monoclinic Na₂NiC₄ (No. 12) by HSE06 hybrid DFT → calculated bandgap 2.28 eV
tetragonal CuZn₂Au₃Si₂Te₈ (No. 81) by r2SCAN meta-GGA → ΔEf -0.17 eV atom⁻¹
monoclinic ordered CdSb₀.₂₅P₀.₇₅ (No. 7), (100) face by r2SCAN meta-GGA → E_surf 0.48 J/m2
stannite-type Cu₂ZnSnSe₄, (112) face by r2SCAN meta-GGA → E_surf 0.44 J/m2
orthorhombic LaNiC₂ (No. 38), (111) face, NM calculation by r2SCAN meta-GGA → E_surf 1.16 J/m2
trigonal Zn₂Te₃I₄ (No. 164) by r2SCAN+D4 → ΔEf -0.34 eV atom⁻¹
Ag2FeSnS4 (I-4), (101) surface by r2SCAN meta-GGA (remark: may be polar) → E_surf 0.43 J/m2
tetragonal La₂SnH (No. 129) by DFT-LDA → atomic volume 24.2 Å3/atom
cubic Bi₃Rh₃O₁₁ (No. 201) by r2SCAN meta-GGA → ΔEf -1.11 eV atom⁻¹
hexagonal Zr₃BSe₂ (No. 194) by r2SCAN meta-GGA → r2SCAN resistivity of a square wire of width 8 nm at room temperature 30.9 μΩ-cm
hexagonal YSi₂ (No. 191), (112̄2) face by r2SCAN meta-GGA → E_vac − EF 3.85 eV [experiment: YSi2 (phase not stated): work function = 3.26 eV]
trigonal Ga₄OSe₅ (No. 156) by r2SCAN meta-GGA → atomic volume 23.8 Å3/atom
orthorhombic MoRuB₄ (No. 51) by r2SCAN meta-GGA → shear modulus G 246 GPa, Young's modulus E 583 GPa
rhombohedral BaSn₂P₂ (No. 166) by r2SCAN+rVV10 → atomic volume 27.4 Å3/atom
monoclinic Cu₂FeRhO₄ (No. 10), gap: HSE06, wavelength: 193, thickness: 500 by r2SCAN+U with independent particles and HSE06's gap, where absorption reaches 1 per μm (remark: by direct transitions alone, 0.22 eV above the indirect gap) → photon energy at α = 1 × 10⁴ cm⁻¹ 2.21 eV
In2AsP (P-4m2), temperature: 300 by HSE06 hybrid DFT → largest principal value of the lattice thermal conductivity tensor at room temperature (HSE06, phonon BTE) 48.46 W/mK, κL,avg (300 K, isotopically pure, BTE, HSE06) 47.58 W/mK, proportion of heat-carrying phonon scattering due to 4-phonon interactions at room temperature (Peierls-Boltzmann equation, HSE06 hybrid functional) 28.6 %, cutoff MFP giving half of the total lattice thermal conductivity at room temperature by the BTE with the HSE06 hybrid functional 1417.4 nm, 300 K lattice thermal conductivity (LTC) along a from the Peierls–Boltzmann equation using HSE06 48.46 W/mK, HSE06 phonon thermal conductivity in the b direction at room temperature from Boltzmann transport theory 48.46 W/mK
monoclinic InGaTe₃Se₂ (No. 8), temperature: 300 by derived from AMSET without the carriers' screening of phonons (r2SCAN's bands fitted to HSE06's, with spin-orbit coupling), and from the phonons' Boltzmann equation (r2SCAN+rVV10) → zT_max (n-type, 300 K, calculated κ_lat) 0.09
SnGeTe2 (P21/m) by derived from AMSET without the carriers' screening of phonons (r2SCAN's bands fitted to HSE06's, with spin-orbit coupling), and from the phonons' Boltzmann equation (r2SCAN+rVV10) → zT_max (n-type, 300 K, calculated κ_lat) 0.29
triclinic ReTcSe₂S₂ (No. 2), temperature: 300 by Boltzmann equation in r2SCAN+rVV10 → direction-averaged lattice contribution to the thermal conductivity at room temperature from Boltzmann transport theory at the r2SCAN level 25.54 W/mK, lattice thermal conductivity along the least conductive direction at room temperature (BTE, r2SCAN) 1.18 W/mK, ratio of the largest to the smallest principal lattice thermal conductivity at room temperature in r2SCAN with van der Waals interactions 35.2, mean relative phonon linewidth at room temperature (dispersion-corrected r2SCAN) 0.3 %, r2SCAN BTE coherent share of κ_lat at room temperature 1.00 %
Li3Lu3Mo2O12 (Ia-3d) by r2SCAN+U → compression modulus 150 GPa
tetragonal YZnPO (No. 129) by HSE06 hybrid DFT → atomic volume 16.4 Å3/atom
CaThV2O8 (I-4) by DFT (PBEsol) → ρ 5.59 g/cm³, decomposition energy ΔEd (compound minus competing phases) 32 meV per atom
Li2La2Pr4Ga (I4/mmm) by DFT (PBEsol) → shear modulus G 17 GPa, Young's modulus E 42 GPa
trigonal Hg₂Sn (No. 164) by r2SCAN+rVV10 → ΔEf 0.10 eV atom⁻¹
Na2ZnPbSn4 (Cc), temperature: 600, bands: hse06, carriers: holes, doping: 19 by AMSET without the carriers' screening of phonons (r2SCAN's bands fitted to HSE06's, with spin-orbit coupling) → hole POP scattering rate at 600 K (undoped crystal) 16.4 per ps, p-type Seebeck coefficient S (10¹⁹ cm⁻³, 600 K, AMSET) 375 uV/K
monoclinic ZnAl₃ZrN₅ (No. 4) by DD-RSH-CAM with spin-orbit coupling → calculated difference between the lowest direct and fundamental band gaps (E_dir − Eg) in DD-RSH-CAM 0.33 eV
orthorhombic Zr₆Re₂Os (No. 63) by Meep, on r2SCAN → ER of the wire-grid polarizer (WGP) at 365 nm 40.6 dB, wire-grid transmission for the passed polarisation at 365 nm 64 %
monoclinic YNb₃O₆ (No. 8) by r2SCAN meta-GGA → ΔEf -2.78 eV atom⁻¹
orthorhombic KHg₂ (No. 74), (011) face by r2SCAN meta-GGA → E_surf 0.22 J/m2
hexagonal Ta₂Ni₃Si (No. 194) by r2SCAN meta-GGA → ρ 12.21 g/cm³, decomposition energy ΔEd (compound minus competing phases) 19 meV per atom, atomisation energy per atom 6.26 eV atom⁻¹, electronic density of states at the Fermi level N(EF) 0.58 per eV per atom
orthorhombic Ga (No. 64) by r2SCAN meta-GGA → atomic volume 19.2 Å3/atom [experiment: volume = 19.59 Å³/atom (diffraction)]
orthorhombic Cu₃NiPd₂O₆ (No. 53) by r2SCAN meta-GGA → largest atom-resolved magnetic moment 0.58 μB, magnetisation μ0M 0.00 T, ferromagnetic stabilization energy relative to the lowest competing magnetic order -43.3 meV per magnetic atom